trigonal Ag2SeSrTe (P3m1, #156)
functional: HSE
V/N: 27.3 Å³ per atom

rhombohedral CsN3 (R-3m, #166)
functional: GW (G0W0@HSE06)
calculated direct gap Eg,dir: 7.019 eV

3R-S2W (R3m, #160), uniaxially strained by +2.4% along [1-100], zero transverse strain
functional: DD-RSH-CAM
calculated VBM–CBM gap: 1.44 eV
experiment: unstrained S2W (3R, R3m): optical gap = 2.07 eV

orthorhombic Mg2O4Ti (Pbam, #55)
functional: GGA-PBEsol
V/N: 10.2 Å³ per atom

trigonal HgSTe3Zn3 (P3m1, #156)
functional: GGA-PBEsol
polycrystalline shear modulus in the Voigt-Reuss-Hill approximation: 19.47 GPa
Young's modulus E in the Hill approximation: 51.75 GPa
C11: 73.41 GPa
C12: 38.31 GPa
C13: 32.94 GPa
C33: 101.0 GPa

tetragonal As6Hf4PbSn (I-42m, #121)
functional: PET-OMat-S (machine-learned potential)
C44: 35.82 GPa
Poisson's ratio (Voigt–Reuss–Hill average): 0.287
polycrystalline longitudinal elastic wave velocity vl: 4.117 km/s
aggregate shear-wave velocity VS: 2.248 km/s
Debye temperature derived from elastic moduli: 271.5 K

rhombohedral Mo2P3V (R32, #155)
functional: rMS-RPBEl
average DOS within approximately ±0.4 eV of the Fermi level: 0.500 states/eV per atom
mixing enthalpy with respect to P-6m2 MoP and P-6m2 VP: -8.490 meV/atom

cubic MgTe (F-43m, #216), uniaxial strain ε = -3.6% along [001]
functional: GGA-PBEsol
V/N: 33.1 Å³ per atom
experiment: unstrained MgTe (P63mc): volume = 33.00 Å³/atom (diffraction)

rhombohedral ordered LaSb0.5As0.5 (R-3m, #166)
functional: GGA-PBEsol
ΔHf: -1.38 eV/atom

Sr2SSe (R3m)
functional: PBEsol+D3
calculated VBM–CBM gap: 2.32 eV

Ti2NbGe2Si4 (C222)
functional: GGA-PBEsol
lowest Γ-point phonon frequency excluding acoustic modes (imaginary reported as negative): 119.8 cm^-1
electron-phonon coupling strength λ: 0.243
electron mean free path λ (300 K): 13.23 nm

tetragonal GaN4PZn2 (I-4, #82)
functional: HSEsol
V/N: 10.4 Å³ per atom

fluorite-type Al2Pt (Fm-3m, #225)
functional: HSE
remark: without LO-TO splitting
maximum zone-center phonon frequency (no LO-TO splitting): 296 cm^-1

3R-CCl2Lu2, at 4.5 gigapascals
functional: r²SCAN+D3(BJ)
remark: without LO-TO splitting
maximum zone-center phonon frequency (no LO-TO splitting): 581 cm^-1

corundum-type In2S3, [0001], [1-100] shear strain component = +4.5%
functional: DD-r²SCANH
calculated direct gap Eg,dir: 2.018 eV
experiment: unstrained In2S3 (β, tetragonal, spinel type, I41/amd): smallest direct gap = 2.03 eV

orthorhombic CdSe4TeZn4 (Imm2, #44), at 2 gigapascals
functional: HSE
remark: without LO-TO splitting
maximum zone-center phonon frequency (no LO-TO splitting): 237 cm^-1